MoSeTe (space group R3m) by PBE+D3(BJ) → bulk modulus 54 GPa
Pb2SeTe (space group R-3m), (11-20) surface, 8.9 Å film by r2SCAN (remark: doubtful: it includes the strain energy of another functional's geometry) → surface energy 0.28 J/m²
ZrPtS<sub>2</sub>Se<sub>2</sub> (space group Pm), isolated sheet, layer number N = 1 by r2SCAN+D3(BJ) (remark: doubtful) → electron affinity 5.27 eV
InS (space group C2/m) by PBE+D3(BJ) → calculated band gap 0.79 eV; vs lab value: InS (orthorhombic, Pnnm): band gap = 1.9 eV
SrCuP (space group P6<sub>3</sub>/mmc) by r2SCAN → density of states within about 0.4 eV of the Fermi level 0.098 states/eV per atom
CuAlSiSe4 (space group I-4), neutral Se-on-Si antisite, 35-atom cell by PBE → mean outward shift of the defect site's first shell of neighbours 0.279 Å, largest shift of a host atom 0.291 Å
Sn<sub>3</sub>PtSe<sub>8</sub> (space group C2/m) by rev-vdW-DF2 → lattice constant a 11.84 Å, lattice constant b 7.682 Å, lattice constant c 8.857 Å, density 6.497 g/cm³, mean distance to the nearest neighbour 2.625 Å, β of the conventional cell 131.3 °
C15 CaAl<sub>2</sub> (space group Fd-3m), V<sub>Al</sub><sup>0</sup>, 24-atom host supercell by PBE+D3(BJ) → density of states within about 0.4 eV of the Fermi level 0.495 states/eV per atom
MoGeSi (space group I4mm) by PBE (remark: without LO-TO splitting) → highest zone-center phonon 352 cm⁻¹
GeSiS<sub>3</sub>O (space group P1) by MACE-MPA-0 (machine-learned potential) → formation energy -0.88 eV per atom
Zr<sub>4</sub>Nb<sub>2</sub>C<sub>3</sub>N<sub>3</sub> (space group Pm) by PBEsol → density of states within about 0.4 eV of the Fermi level 0.286 states/eV per atom
TiSnS<sub>3</sub>Te (space group P3m1) by PBE+D3(BJ) → lattice constant a 3.603 Å, lattice constant c 11.93 Å
Cd2ZnSe2Te (space group Cm), neutral Se vacancy (next to 1 Cd and 3 Zn), 36-atom cell, from the pure elements by PBE (remark: doubtful: it includes the strain energy of another functional's geometry) → formation energy 2.47 eV
ordered Sn<sub>0.75</sub>Ge<sub>0.25</sub>O (space group I4mm), isolated sheet, 2-layer by TPSS → electron effective mass 0.39 electron masses
YMnAl (100) surface (space group P4/nmm), thickness t = 6.3 Å by PET-OMat-S (machine-learned potential) → surface energy 1.27 J/m²
Ba<sub>5</sub>SrO<sub>6</sub> (space group C2/m), V<sub>Ba</sub><sup>0</sup> (site 1 of 3), 24-atom host supercell by PBEsol → mean outward shift of the defect site's first shell of neighbours 0.253 Å, largest shift of a host atom 0.290 Å
ordered WS<sub>1.75</sub>Se<sub>0.25</sub> (space group P3m1), Cl<sub>S</sub> (site 1 of 7), 1-in-28 replacement by PBE+D3(BJ) → lattice constant a 3.167 Å, lattice constant c 24.45 Å, mean distance from the doped site to its 3 nearest neighbours 2.526 Å, change in volume per atom 0.016 %
MnNiTe<sub>2</sub> (10-10) surface (space group P-3m1), thickness t = 13.9 Å by PBE → density of states within about 0.2 eV of the Fermi level 0.527 states/eV per atom, spin polarisation near the Fermi level 12.47 %, largest spin moment on one atom 3.625 μB
TlInP2 (space group Cm), Ge substituting for In, under -2% of biaxial strain in the (11-20) plane ({110} on the underlying cubic axes), 1 in 9 by PET-OMAD-S (machine-learned potential) → substitution energy 0.42 eV
Al2SbAs (space group P-4m2) by PBE (remark: doubtful: it includes the strain energy of another functional's geometry) → formation energy -0.30 eV per atom
vacancy-ordered double perovskite Cs2SnCl6 (space group Fm-3m), Rb substituting for Cs, 1 in 8 by PBE0@PBE → calculated widest gap near the Fermi level 4.716 eV, calculated gap between filled and empty levels 4.716 eV; vs lab value: undoped Cs2SnCl6 (cubic vacancy-ordered perovskite, Fm-3m): optical gap = 4.4 eV (powder, optical absorption)
Sc<sub>2</sub>InAl<sub>3</sub>N<sub>6</sub> (space group P31m) by LDA → electron effective mass 0.35 electron masses
β-Co (110) surface, thickness t = 6.1 Å by PBEsol → work function 4.61 eV; vs lab value: Co (fcc, Fm-3m): work function = 5 eV
In<sub>2</sub>Ga<sub>3</sub>AlSb<sub>6</sub> (space group Cm) by PBEsol → formation energy -0.08 eV per atom